1. Mg3Zn2S3Se2 (R3m), uniaxially strained by -2.25% along [1-100]: AM05+U calculated smallest direct gap 2.178 eV
2. InAlPSb (Pmm2): DFT (r2SCAN) volume 27.3 Å³ per atom
3. NaFeS2 (C2/m): DFT-LDA (remark: not the ground state; doubtful) calculated band gap 0.00 eV
4. BaCaAu2Bi2 (P-3m1): DFT (PBEsol) lowest optical phonon at the zone centre (negative if imaginary) 18.30 cm⁻¹
5. ScZn2Ga (P4/mmm): PET-OMat-S (machine-learned potential) energy of formation -0.38 eV per atom
6. orthorhombic SiSe2 (Ibam): rev-vdW-DF2 volume 27.6 Å³ per atom [experimental value: volume = 28.25 Å³/atom (diffraction)]
7. Sr2Sb2O2S3 (C2/m): DFT (PBEsol) lowest optical phonon at the zone centre (negative if imaginary) 30.00 cm⁻¹
8. IrRhCdAl (F-43m): RPA@r2SCAN energy of formation -0.44 eV per atom
9. Sn3SeS2 (C2/m): PET-MAD-S 1.6 (machine-learned potential) highest zone-centre vibration of the computed cell 192.2 cm⁻¹
10. CuHg2GaTe2S2 (P1): DFT (PBEsol) bulk modulus 58 GPa
11. YBiO2I2 (P4mm), +3% equibiaxial strain in (001): r2SCAN+D3(BJ) energy relative to the unstrained cell 17.82 meV/atom, mean in-plane stress, positive in tension 3.785 GPa
12. YPd2Al (P6_3/mmc), at p = 3 GPa: HSE12 calculated band gap 0.00 eV
13. AgBC4N4 (P-43m): DFT (PBEsol) lowest optical phonon at the zone centre (negative if imaginary) 54.88 cm⁻¹, mean electronic relative permittivity 2.631, long-wavelength refractive index (mean over directions) 1.622, birefringence (extraordinary less ordinary index) 0.000
14. In3GaAlAs5 (R3m): DFT (PBEsol) volume 26.0 Å³ per atom
15. GaAl4As3Sb2 (R3m): rMGGAC calculated band gap 1.40 eV
16. Ga2AlP3 (I-4m2): LMBJ calculated smallest direct gap 2.554 eV